Task: estimate the r²SCAN result for CuAlSi2As4 (I-4, no. 82).
Answer: incompressibility 82 GPa

Q: What does r²SCAN give for Sc2Te (Pnma, no. 62)?
A: The incompressibility is 73 GPa.

Q: What does r²SCAN give for Si2OS3 (P-31m, no. 162)?
A: The incompressibility is 18 GPa.

Task: estimate the r²SCAN result for Ga2SbP (I-42d, no. 122).
Answer: incompressibility 68 GPa

Q: What does r²SCAN give for Mn3Ni5Sn4 (P-3m1, no. 164)?
A: The incompressibility is 122 GPa.

Task: estimate the r²SCAN result for BaFeO3 (P63/mmc).
Answer: incompressibility 128 GPa
As measured, BaFeO3 (Pm-3m) has a bulk modulus of 120 GPa (powder X-ray diffraction in a diamond-anvil cell to 50 GPa).

Task: estimate the r²SCAN+rVV10 result for In2Sb2Te5 (R-3m, no. 166).
Answer: incompressibility 27 GPa

Task: estimate the r²SCAN result for ScIrS3 (R-3, no. 148).
Answer: incompressibility 117 GPa

Q: What does r²SCAN+rVV10 give for MgIn3N4 (P-43m)?
A: The incompressibility is 131 GPa.

Q: What does GGA-PBEsol give for CaGa2O4 (Pnma, no. 62)?
A: The incompressibility is 123 GPa.

Task: estimate the r²SCAN result for AlS (Pnnm, no. 58).
Answer: incompressibility 25 GPa

Q: What does r²SCAN give for Ag2CdSiTe4 (I-4, no. 82)?
A: The incompressibility is 44 GPa.